First-principles data

| crystal | space group | system | functional | result | experimental value |
|---|---|---|---|---|---|
| Ag6Ba5C32 | C2/m, No. 12 | - | r²SCAN+rVV10 | net magnetic moment μ 0.0 Bohr magnetons per atom | - |
| SrCa2Ni3Ir3 | P2 | - | DFT (r2SCAN) | atomic volume 17 A^3/atom | - |
| Sc6UC6 | R-3, No. 148 | - | r²SCANh | heat of formation -0.6 eV/atom | - |
| Sb2Po3 | R-3m, No. 166 | - | r²SCAN+D4 | calculated difference between the minimum direct gap and the fundamental band gap of the freestanding monolayer 0.26 eV; isolated-layer ionization energy IE (work function if metallic) 4.58 eV; vacuum level difference across the freestanding monolayer 0.00 eV; calculated bandgap difference ΔEg (isolated layer minus bulk crystal) 0.36 eV; net magnetic moment per unit area of a freestanding monolayer 0 μB per nm² | - |
| Bi3O4F | I23, No. 197 | - | DFT (r2SCAN) | volumetric mass density 8.74 g/cm^3; ΔE vs. competing phases 4 meV per atom; atomisation energy per atom 3.91 eV/atom | - |
| Nb12K4O19 | I4/mmm, No. 139 | (001) facet | DFT (r2SCAN) | workfunction 1.9 eV | - |
| VAg2LiO4 | I-42m, No. 121 | (213) facet | DFT (r2SCAN) | surface energy 0.6 J/m^2 | - |
| RuMo3 | Pm-3n, No. 223 | (110) facet | DFT (r2SCAN) | workfunction 4.4 eV | - |
| LiIn7Ge7O28S | P1, No. 1 | - | DFT (r2SCAN) | net magnetic moment μ 0.0 Bohr magnetons per atom | - |
| La(SH)2Cl | P21/m | - | r²SCAN+rVV10 | calculated band gap 3.0 eV | - |
| NaGeTaO5 | C2/c, No. 15 | - | B3LYP | atomic volume 13 A^3/atom | volume 12.88 Å³/atom (295 K, diffraction) |
| GaFe8Ge2 | Immm, No. 71 | - | DFT (r2SCAN) | atomic volume 13 A^3/atom | - |
| Nb5WOs2 | R-3m | (11-26) surface | DFT (r2SCAN) | surface energy 3.1 J/m^2 | - |
| Zr2B2C | R-3m, No. 166 | - | DFT (r2SCAN) | volumetric mass density 6.28 g/cm^3; ΔE vs. competing phases 35 meV per atom; atomisation energy per atom 7.28 eV/atom; DOS at the Fermi level 0.09 per eV per atom | - |
| Hf2KN3 | I4/mmm, No. 139 | - | mBJ | calculated minimum direct gap minus fundamental gap with the modified Becke–Johnson potential 0.00 eV | - |
| CuThCsPo3 | Pnma, No. 62 | (001) facet | r²SCAN+rVV10 | surface energy 0.3 J/m^2 | - |